DFT results

Neutral interstitial oxygen (O_{i}) in O7Sc2SiTi in Cm (33-atom cell) was studied in DFT (LDA), where its theoretical largest energy gap near the Fermi level equals 3.546 eV and its theoretical HOMO-LUMO gap equals 3.546 eV. A neutral sulfur-on-selenium antisite defect (SSe) in ordered GaTe0.25Se0.25S0.5 in R3m (32-atom cell) was studied in HSE06@PBE, where its theoretical largest energy gap near the Fermi level equals 0.964 eV and its theoretical HOMO-LUMO gap equals 0.964 eV. Within DFT (r2SCAN), a germanium substitutional on gallium (GeGa) (site 2 of 3) in ordered Ga1.5Al0.5O3 in R3 (8.33% Ge) is found to have a theoretical largest energy gap near the Fermi level of 3.581 eV and a theoretical HOMO-LUMO gap of 0.000 eV. When Ga1.5Al0.5O3 (alloy, monoclinic beta, C2/m) is measured, the band gap is 5.15 eV (film, XPS energy loss onset). Within HSE06@PBE, In4Te2SeS in P3m1 is found to have a theoretical largest energy gap near the Fermi level of 0.688 eV and a theoretical HOMO-LUMO gap of 0.688 eV.